{"compound": "Ni6PSn2", "space_group": "P-62m", "method": "DFT (PBE)", "remark": "without LO-TO splitting", "top zone-centre optical mode [1/cm]": 397}
{"compound": "Ge2STe", "space_group": "P4/mmm", "method": "PW91", "calculated electronic band gap [eV]": 0.0}
{"compound": "AgCuSnBi", "space_group": "P3m1", "method": "DFT (r2SCAN)", "formation energy [eV/atom]": 0.1}
{"compound": "In2GaAlS6", "space_group": "Cm", "method": "DFT (r2SCAN)", "hole conductivity effective mass (directional harmonic mean) [m_0]": 1.182}
{"compound": "SiIn", "space_group": "I-4m2", "method": "DFT (PBEsol)", "length of lattice vector a [Å]": 5.309, "c [Å]": 2.909, "crystal density [g/cm^3]": 5.787, "mean nearest-neighbour (NN) spacing [Å]": 2.753, "shortest interatomic distance involving In [Å]": 2.753}
{"compound": "Pb2TiTaO6", "space_group": "P4/mmm", "system": "-1% uniaxial strain along [100]", "method": "DFT (PBE)", "N(E) within ~0.2 eV of E_F [states/eV per atom]": 0.301, "near-E_F spin polarization [%]": 28.87, "elastic strain energy [meV per atom]": 1.085, "uniaxial stress (+ tensile, − compressive) [GPa]": -2.636}
{"compound": "Ca2CoAg", "space_group": "P4/mmm", "system": "+2% biaxial strain in the (001) plane, other dimensions held", "method": "DFT (PBEsol)", "mean nearest-neighbour (NN) spacing [Å]": 3.020, "shortest Ag nearest-neighbour distance [Å]": 3.172, "d_max from Ag to its first coordination shell [Å]": 3.605}
{"compound": "SnGeSi14", "space_group": "P-4m2", "method": "DFT-LDA", "electron effective mass m* [m_0]": 0.27}
{"compound": "YInAlN3", "space_group": "P3m1", "method": "DFT-LDA", "calculated E_g (direct) [eV]": 1.869}
{"compound": "AgCu", "space_group": "P4/mmm", "system": "+1.5% uniaxial strain along [001]", "method": "DFT-LDA", "volume [A^3/atom]": 14}
{"compound": "Pd2InAl3", "space_group": "Fmm2", "system": "+1% biaxial strain in the (100) plane", "method": "DFT (PBEsol)", "length of lattice vector a [Å]": 5.338, "b [Å]": 8.976, "c [Å]": 8.561, "crystal density [g/cm^3]": 6.616, "mean nearest-neighbour (NN) spacing [Å]": 2.644, "shortest Pd nearest-neighbour distance [Å]": 2.607}
{"compound": "Ag2FeGeTe4", "space_group": "I-42m", "method": "DFT (PBEsol)", "remark": "not the ground state", "length of lattice vector a [Å]": 7.754, "c [Å]": 6.303, "crystal density [g/cm^3]": 7.488, "mean nearest-neighbour (NN) spacing [Å]": 2.713}
{"compound": "CaCo2P2", "space_group": "I4/mmm", "method": "DFT (PBE)", "direction-averaged ρλ [10⁻¹⁶ Ω m²]": 13.46, "bulk resistivity × MFP, basal plane [10⁻¹⁶ Ω m²]": 14.61, "ρ_0λ along c [10⁻¹⁶ Ω m²]": 11.62}
{"compound": "NbZr2S6", "space_group": "P-3m1", "system": "at 3 GPa", "method": "LAK", "N(E) within ~0.2 eV of E_F [states/eV per atom]": 0.297}
{"compound": "tin(IV) sulfide (SnS2)", "space_group": "Fd-3m", "method": "PBE+D3(BJ)", "calculated E_g (direct) [eV]": 1.162, "experiment": "SnS2 (P-3m1): smallest direct gap 2.88 eV (optical measurement)"}
{"compound": "InGa5N6", "space_group": "Cm", "system": "+3% uniaxial strain along [001], other dimensions held", "method": "GFN1-xTB (tight binding)", "elastic strain energy [meV per atom]": 6.740, "uniaxial stress (+ tensile, − compressive) [GPa]": 5.160}